Simulation summary

Mo4K5O14F (C2/c); HSE06; calculated VBM–CBM gap 5.3 eV
RbCaBr3 (Pm-3m); HSE06; calculated VBM–CBM gap 5.3 eV
RbClO4 (I4_1/amd); HSE06; calculated VBM–CBM gap 7.7 eV
GaSe (C2/m); HSE06; calculated VBM–CBM gap 2.5 eV [lab value: GaSe (phase not stated): band gap = 2.02 eV (298 K)]
MoSe (P6_3/m); r2SCAN+rVV10; calculated VBM–CBM gap 0.0 eV
kiddcreekite WSnCu6S8; HSE06; calculated VBM–CBM gap 1.6 eV
BiGaP2O8 (C2); G0W0 with spin-orbit coupling; calculated VBM–CBM gap 6.7 eV
Cs2RbLuF6 (Fm-3m); HSE06; calculated VBM–CBM gap 8.2 eV
CaIrO3-type Al2O3; HSE06; calculated VBM–CBM gap 6.6 eV [lab value: Al2O3 (phase not stated): band gap = 8.8 eV (approximate)]
PbLi5 (P-3m1); r2SCAN; calculated VBM–CBM gap 0.0 eV
TlAgSe (Pnma); HSE06+D3; calculated VBM–CBM gap 0.8 eV
InTeCl (Pnnm); HSE06; calculated VBM–CBM gap 2.6 eV
SrNaSb (Pnma); HSE06; calculated VBM–CBM gap 1.8 eV
SnKF3 (Pmmn); HSE06; calculated VBM–CBM gap 4.4 eV
infinite-layer FeSrO2 (P4/mmm); r2SCAN; calculated VBM–CBM gap 0.5 eV
CuPtMgLi (F-43m); r2SCAN; calculated VBM–CBM gap 0.0 eV
CuNaCO3 (P2_1/m); DD-r2SCANH with spin-orbit coupling; calculated VBM–CBM gap 4.3 eV
CrO2F2 (P-421m); HSE06; calculated VBM–CBM gap 4.3 eV
W2PbBaO8 (P2); r2SCAN; calculated VBM–CBM gap 3.2 eV
HgCs2Cl4 (P2_1/c); HSE06; calculated VBM–CBM gap 4.3 eV
In3TlI4 (Pmm2); HSE06; calculated VBM–CBM gap 1.7 eV
CsBrCl2 (R-3m); G0W0 with spin-orbit coupling; calculated VBM–CBM gap 5.1 eV
Hg2CuS2I (Cmc2_1); HSE06; calculated VBM–CBM gap 0.8 eV
Ba4N2IBr (R-3m); G0W0 with spin-orbit coupling; calculated VBM–CBM gap 2.1 eV
Os2Ca2I (P6_3/mmc); r2SCAN+rVV10; calculated VBM–CBM gap 0.0 eV
SrIBr (Pbcm); HSE06; calculated VBM–CBM gap 4.8 eV [lab value: SrIBr (Pnma): optical gap = 5.7 eV (78 K)]
Bi2Pt (P-3m1); r2SCAN+rVV10; calculated VBM–CBM gap 0.0 eV [lab value: Bi2Pt (Pa-3): band gap = 0 eV (a metal, no gap)]
Sr3BiN (Pm-3m); HSE06; calculated VBM–CBM gap 0.9 eV [lab value: band gap = 0.89 eV (powder, diffuse reflectance)]
LiCuTa2O6 (R3); HSE06; calculated VBM–CBM gap 2.7 eV
NbRbSeS2 (Cc); r2SCAN+rVV10; calculated VBM–CBM gap 0.3 eV
PdTaCu3Te4 (P-42m); HSE06; calculated VBM–CBM gap 1.2 eV
olivine MgLiAsO4; HSE06; calculated VBM–CBM gap 5.8 eV